crystal	space group	case	method	mean atomic volume [Å^3/atom]	measured
Rh	Fm-3m	at 7.5 GPa	CHGNet 0.3.0 (machine-learned potential)	14	Rh (Fm-3m) at ambient pressure: volume 13.75 Å³/atom (diffraction)
titanium nickel silicide TiNiSi2	P4/mmm	-	DFT-PBE	13	-
Ga4As3P	P-43m	-	PBE+D3(BJ)	22	-
Pb3ZrTi2O9	P4mm	-0.5% uniaxial strain along [001]	DFT (LDA)	13	-
CsCl-type ZnTi	-	-	DFT-PBEsol	15	-
AlB2As3	P-3m1	at 1.5 GPa	PBE+D3(BJ)	16	-
manganese nickel nitride Mn3NiN	Pm-3m	-	DFT-PBE	10	-
GeSn5N8	Pm	-	DFT-PBE	16	-
CoFe	Cmmm	-	MEAM (force field)	11	CoFe (Pm-3m): volume 11.66 Å³/atom (diffraction)
BaMg2P2	P-3m1	-	DFT-PBEsol	24	-
magnesium cadmium zinc oxide MgCdZn2O4	R3m	-	DFT-PBEsol	13	-
In2CS	R3m	-	SevenNet-0 (machine-learned potential)	21	-
In3Ga2PSb4	R3m	-	DFT-PBE	32	-
vanadium rhenium carbide V3Re2C	P4132	-	DFT-PBE	13	-
C3Si	P-4m2	-1% biaxial strain in the (001) plane	GFN1-xTB (tight binding)	8	-
ZrVSi2	Pmmm	-	optB88-vdW	16	-
Ca3Ga	Fm-3m	-	revTPSS	30	-
BiVO2Se2	P-6m2	-	PBE+D3(BJ)	17	-
Co-Pt-Pd compound Co7PtPd6	P4/mmm	-	DFT-PBEsol	13	-
Ti4Ni4GeSi3	Pm	-	DFT (r2SCAN)	13	-
SrSc2ZrO6	R32	-	MACE-MPA-0 (machine-learned potential)	13	-
tungsten molybdenum vanadium sulfide W2MoVS8	Pmm2	-	GFN1-xTB (tight binding)	17	-
BaSrTi2S6	P-6m2	-	DFT-PBEsol	21	-
Zn3Sb2	Pn-3m	at 1.5 GPa	DFT (r2SCAN)	24	-
indium gallium arsenide In6GaAs7	R3m	-	DFT-PBE	29	-
wurtzite InN	P63mc	-	GFN1-xTB (tight binding)	17	volume 15.39 Å³/atom (diffraction)
Hf3Mo3C2N4	P3m1	-0.75% biaxial strain in the (11-20) plane	PET-MAD-S 1.6 (machine-learned potential)	11	-
CdInS2Br	C2/m	-	DFT (r2SCAN)	24	-
titanium iron telluride TiFeTe4	P2/m	-	rVV10	26	-
rubidium potassium vanadium fluoride RbK3V2F12	P-4m2	-	PBE+U	17	-
vanadium oxide V2O5	P-1	-	AM05	13	V2O5 (Pmmn): volume 12.65 Å³/atom (diffraction)
NbTe	P63/mmc	-	MACE-MPA-0 (machine-learned potential)	24	-